| Formula | Symmetry | System | Functional | Remark | Result | measured |
|---|---|---|---|---|---|---|
| nickeline (NiAs) | P63/mmc | at 10 GPa | PBEsol | - | unit-cell parameter a 3.533 Å; lattice constant c 4.853 Å; density ρ 8.460 g/cc; average nearest-neighbor distance ⟨d$_{NN}$⟩ 2.373 Å; min. As–1NN distance 2.373 Å; distance from arsenic to the furthest atom in its first coordination sphere 2.373 Å | NiAs (NiAs type, P63/mmc) at ambient pressure: a = 3.6, c = 5 Å; NiAs (hexagonal, P63/mmc) at ambient pressure: density 7.57 g/cm³ |
| FeNiGe$_2$ | Pmc2$_1$ | - | PBE | - | unit-cell parameter a 3.275 Å; b 6.032 Å; lattice constant c 5.514 Å; density ρ 7.922 g/cc; average nearest-neighbor distance ⟨d$_{NN}$⟩ 2.361 Å; min. Ge–1NN distance 2.354 Å | - |
| Ba2ZrSnO6 | Fm-3m | - | r2SCAN | - | unit-cell parameter a 8.331 Å; density ρ 6.668 g/cc; average nearest-neighbor distance ⟨d$_{NN}$⟩ 2.248 Å; min. Ba–1NN distance 2.946 Å; distance from barium to the furthest atom in its first coordination sphere 2.946 Å | - |
| tetragonal zirconium(IV) oxide | - | biaxially strained by +3.6% in the (001) plane | PBE | - | unit-cell parameter a 3.753 Å; lattice constant c 5.216 Å; density ρ 5.570 g/cc; average nearest-neighbor distance ⟨d$_{NN}$⟩ 2.114 Å; min. Zr–1NN distance 2.114 Å; distance from zirconium to the furthest atom in its first coordination sphere 2.114 Å | unstrained ZrO2 (tetragonal, P42/nmc): a = 5.11 Å (face-centred fluorite-type cell), density 6.1 g/cm³ (theoretical density) |
| MgPt$_3$N$_3$F$_3$ | Pm | biaxially strained by -3% in the (001) plane | PBE | - | unit-cell parameter a 6.145 Å; b 2.929 Å; lattice constant c 7.818 Å; density ρ 8.851 g/cc; average nearest-neighbor distance ⟨d$_{NN}$⟩ 1.912 Å; min. Pt–1NN distance 1.812 Å | - |
| 4H-barium manganese trioxide | P6$_3$/mmc | biaxially strained by -3% in the (11$\bar{2}$0) plane | PBEsol | not the ground state | unit-cell parameter a 5.520 Å; lattice constant c 8.908 Å; density ρ 6.623 g/cc; average nearest-neighbor distance ⟨d$_{NN}$⟩ 2.059 Å; min. Mn–1NN distance 1.871 Å; distance from manganese to the furthest atom in its first coordination sphere 1.910 Å | unstrained BaMnO3 (β, hexagonal, P63/mmc): a = 5.669, c = 9.375 Å (X-ray diffraction), density 6.11 g/cm³ (X-ray density) |
| La2CuAl | P4/mmm | - | PBE | - | unit-cell parameter a 3.668 Å; lattice constant c 7.731 Å; density ρ 5.880 g/cc; average nearest-neighbor distance ⟨d$_{NN}$⟩ 3.215 Å; min. La–1NN distance 3.194 Å; distance from lanthanum to the furthest atom in its first coordination sphere 4.002 Å | - |
| NaLi$_2$VF$_6$ | P2$_1$/c | - | PBE+U | - | unit-cell parameter a 5.426 Å; b 5.350 Å; lattice constant c 9.565 Å; ∠(a, c) of the conventional cell 122.9 deg | - |
| Al4P3As | I-42m | -0.5% biaxial strain in the (001) plane | PBEsol | - | unit-cell parameter a 5.495 Å; lattice constant c 11.10 Å; density ρ 2.733 g/cc; average nearest-neighbor distance ⟨d$_{NN}$⟩ 2.376 Å; min. P–1NN distance 2.364 Å; distance from phosphorus to the furthest atom in its first coordination sphere 2.374 Å | - |
| tetragonal rutile vanadium(IV) oxide | - | biaxially strained by +0.75% in the (110) plane | PBEsol | - | unit-cell parameter a 4.551 Å; lattice constant c 2.828 Å; density ρ 4.704 g/cc; average nearest-neighbor distance ⟨d$_{NN}$⟩ 1.914 Å; min. V–1NN distance 1.909 Å; distance from vanadium to the furthest atom in its first coordination sphere 1.938 Å | unstrained VO2 (rutile, P42/mnm): a = 4.54 Å (X-ray diffraction); unstrained VO2 (tetragonal, P42/mnm): density 4.65 g/cm³ (theoretical density) |
| Y$_2$ScInN$_4$ | I$\bar{4}$m2 | biaxially strained by +3% in the (001) plane | PBE | - | unit-cell parameter a 4.936 Å; lattice constant c 9.273 Å; density ρ 5.785 g/cc; average nearest-neighbor distance ⟨d$_{NN}$⟩ 2.293 Å; min. N–1NN distance 2.225 Å; distance from nitrogen to the furthest atom in its first coordination sphere 2.470 Å | - |
| MgZnSn$_2$O$_6$ | R3 | biaxially strained by +0.75% in the (0001) plane | PBEsol | - | unit-cell parameter a 5.329 Å; lattice constant c 14.01 Å; density ρ 6.118 g/cc; average nearest-neighbor distance ⟨d$_{NN}$⟩ 2.042 Å; min. Sn–1NN distance 2.039 Å; distance from tin to the furthest atom in its first coordination sphere 2.151 Å | - |
| NbWS$_2$Te$_2$ | P3m1 | -3% strain applied along the [11$\bar{2}$0] axis | PBE+D3(BJ) | - | unit-cell parameter a 3.378 Å; lattice constant c 12.95 Å; density ρ 7.888 g/cc; average nearest-neighbor distance ⟨d$_{NN}$⟩ 2.530 Å; min. Te–1NN distance 2.711 Å; distance from tellurium to the furthest atom in its first coordination sphere 2.791 Å | - |
| Mg2PBr | P3m1 | - | PBE | - | unit-cell parameter a 3.986 Å; lattice constant c 6.798 Å; density ρ 2.831 g/cc; average nearest-neighbor distance ⟨d$_{NN}$⟩ 2.585 Å; min. P–1NN distance 2.536 Å; distance from phosphorus to the furthest atom in its first coordination sphere 2.638 Å | - |
| Fe$_2$Ni$_5$ | C2/m | biaxially strained by +3% in the (001) plane | PBEsol | - | unit-cell parameter a 8.423 Å; b 2.535 Å; lattice constant c 7.166 Å; density ρ 8.817 g/cc; average nearest-neighbor distance ⟨d$_{NN}$⟩ 2.438 Å; min. Ni–1NN distance 2.416 Å | - |
| Cd$_5$SSe$_4$ | R3m | biaxially strained by +1% in the (001) plane | PBEsol | - | unit-cell parameter a 4.311 Å; lattice constant c 51.85 Å; density ρ 5.431 g/cc; average nearest-neighbor distance ⟨d$_{NN}$⟩ 2.611 Å; min. S–1NN distance 2.532 Å; distance from sulfur to the furthest atom in its first coordination sphere 2.586 Å | - |
| SnGe | I$\bar{4}$m2 | - | PBEsol | - | unit-cell parameter a 5.466 Å; lattice constant c 3.019 Å; density ρ 7.045 g/cc; average nearest-neighbor distance ⟨d$_{NN}$⟩ 2.835 Å; min. Ge–1NN distance 2.835 Å; distance from germanium to the furthest atom in its first coordination sphere 3.019 Å | - |
| Mn$_2$FeNi$_3$ | Pmmm | - | PBEsol | - | unit-cell parameter a 2.434 Å; b 3.562 Å; lattice constant c 7.314 Å; density ρ 8.953 g/cc; average nearest-neighbor distance ⟨d$_{NN}$⟩ 2.420 Å; min. Fe–1NN distance 2.434 Å | - |
| orthorhombic tridymite (silicon(IV) oxide) | C222$_1$ | - | PBE | - | unit-cell parameter a 5.042 Å; b 8.898 Å; lattice constant c 8.397 Å; density ρ 2.119 g/cc; average nearest-neighbor distance ⟨d$_{NN}$⟩ 1.620 Å; min. O–1NN distance 1.616 Å | a = 5.034, b = 8.755, c = 8.212 Å (diffraction, on the paper's own axes), density 2.26 g/cm³ (α-tridymite) |
| BN | Fmm2 | +1.5% biaxial strain in the (010) plane | rev-vdW-DF2 | - | unit-cell parameter a 2.552 Å; b 6.604 Å; lattice constant c 4.413 Å; density ρ 2.217 g/cc; average nearest-neighbor distance ⟨d$_{NN}$⟩ 1.472 Å; min. N–1NN distance 1.472 Å | unstrained BN (phase not stated): density 2.27 g/cm³ (ceramic) |
| ScIn2GaO6 | R3 | -0.8% uniaxial strain along [11-20] | LDA | - | unit-cell parameter a 5.291 Å; lattice constant c 14.12 Å; density ρ 6.443 g/cc; average nearest-neighbor distance ⟨d$_{NN}$⟩ 2.010 Å; min. In–1NN distance 2.087 Å; distance from indium to the furthest atom in its first coordination sphere 2.266 Å | - |
| stannous telluride (SnTe) | Cmcm | - | rev-vdW-DF2 | - | unit-cell parameter a 4.510 Å; b 12.38 Å; lattice constant c 4.565 Å; density ρ 6.421 g/cc; average nearest-neighbor distance ⟨d$_{NN}$⟩ 2.945 Å; min. Te–1NN distance 2.945 Å | SnTe (cubic, Fm-3m): density 6.445 g/cm³ (298 K) |
| In$_3$GaSe$_2$S$_2$ | P3m1 | biaxially strained by +1.5% in the (0001) plane | PBE+D3(BJ) | - | unit-cell parameter a 3.936 Å; lattice constant c 16.00 Å; density ρ 4.922 g/cc; average nearest-neighbor distance ⟨d$_{NN}$⟩ 2.567 Å; min. S–1NN distance 2.456 Å; distance from sulfur to the furthest atom in its first coordination sphere 2.548 Å | - |
| Zr$_5$Te$_2$Se$_2$ | C2/m | biaxially strained by +2% in the (100) plane | LDA | - | unit-cell parameter a 14.61 Å; b 3.767 Å; lattice constant c 10.29 Å; density ρ 7.046 g/cc; average nearest-neighbor distance ⟨d$_{NN}$⟩ 2.779 Å; min. Se–1NN distance 2.723 Å | - |
| Tl2CoAlF7 | Imma | - | PBE+U | - | unit-cell parameter a 7.703 Å; b 10.56 Å; lattice constant c 8.283 Å | - |
| Pd2GeSi | Pmc21 | - | PBEsol | - | unit-cell parameter a 3.519 Å; b 6.145 Å; lattice constant c 5.620 Å; density ρ 8.568 g/cc; average nearest-neighbor distance ⟨d$_{NN}$⟩ 2.452 Å; min. Si–1NN distance 2.419 Å | - |
| Zn$_2$AgBiO$_4$ | Pmc2$_1$ | biaxially strained by +4.5% in the (001) plane | PBEsol | - | unit-cell parameter a 3.198 Å; b 11.96 Å; lattice constant c 5.997 Å; density ρ 7.408 g/cc; average nearest-neighbor distance ⟨d$_{NN}$⟩ 2.074 Å; min. O–1NN distance 2.041 Å | - |
| rock-salt CsF | Fm-3m | at 4 GPa | r2SCAN | - | unit-cell parameter a 5.791 Å; density ρ 5.196 g/cc; average nearest-neighbor distance ⟨d$_{NN}$⟩ 2.895 Å; min. Cs–1NN distance 2.895 Å; distance from cesium to the furthest atom in its first coordination sphere 2.895 Å; relative volume variation -10.74 % | CsF (Fm-3m) at ambient pressure: density 4.64 g/cm³ (single crystal); CsF (rock-salt, Fm-3m) at ambient pressure: a = 6.01 Å (298 K) |
| Cd$_2$SSe | P$\bar{6}$m2 | biaxially strained by +2.4% in the (0001) plane | r2SCAN | - | unit-cell parameter a 4.027 Å; lattice constant c 6.447 Å; density ρ 6.158 g/cc; average nearest-neighbor distance ⟨d$_{NN}$⟩ 2.817 Å; min. Cd–1NN distance 2.804 Å; distance from cadmium to the furthest atom in its first coordination sphere 3.314 Å | - |
| CuAu-ordered InGaSb2 | P-4m2 | - | PBEsol | - | unit-cell parameter a 4.451 Å; lattice constant c 6.329 Å; density ρ 5.670 g/cc; average nearest-neighbor distance ⟨d$_{NN}$⟩ 2.702 Å | - |
| Ta$_3$MoVC$_5$ | R3m | biaxially strained by +0.5% in the (11$\bar{2}$0) plane | PBE | - | unit-cell parameter a 3.127 Å; lattice constant c 38.13 Å; density ρ 11.61 g/cc; average nearest-neighbor distance ⟨d$_{NN}$⟩ 2.193 Å; min. Mo–1NN distance 2.197 Å; distance from molybdenum to the furthest atom in its first coordination sphere 2.209 Å | - |
| Ag2ZnSiH8 | P3m1 | - | r2SCAN+D3(BJ) | - | unit-cell parameter a 4.647 Å; lattice constant c 8.710 Å; density ρ 3.235 g/cc; average nearest-neighbor distance ⟨d$_{NN}$⟩ 1.598 Å | - |